First-principles data

trigonal selenium, +2% biaxial strain in the (0001) plane / r2SCAN+D3(BJ) / mean atomic volume: 28.0 Å^3/atom; vs lab value: unstrained Se (P3121): volume = 26.10 Å³/atom (diffraction)
alpha-silicon nitride / PBE+D3 (remark: doubtful: it includes the strain energy of another functional's geometry) / formation energy per atom: -1.26 eV per atom; vs lab value: formation enthalpy = -828.9 kJ/mol (α)
Ga3CeO4 [Amm2], at 15 GPa / HSE06 / computed VBM–CBM gap: 0.00 eV
WHfO4 [P-421m] / rVV10+U / computed VBM–CBM gap: 0.00 eV